DFT results

formula, functional, remark, highest zone-center phonon frequency [cm⁻¹], measured
m-VLaO₄, PBE0, without LO-TO splitting, 922, "highest zone-centre phonon 874.1 cm⁻¹ (monoclinic monazite, powder, 300 K, Raman spectroscopy)"